Simulation summary

NiIrCu6 [P4/mmm], +2% biaxial strain parallel to (001), zero out-of-plane strain; LDA; average DOS within approximately ±0.2 eV of the Fermi level: 0.737 states/eV per atom
ferruccite (NaBF4) [Cmcm], [001] axis strained uniaxially by -1.2%; MACE-MPA-0+D3(BJ) (machine-learned potential); volume per atom: 12.0 Å³ per atom; vs experimental value: unstrained NaBF4 (Cmcm): volume 12.11 Å³/atom (diffraction)
ordered LiSn1.5Si0.5Te3 [C2/m]; PET-OMAD-S (machine-learned potential); formation energy per atom: -0.37 eV atom⁻¹
Sc2In3AlN6 [P3m1]; rSCAN; computed band gap: 1.43 eV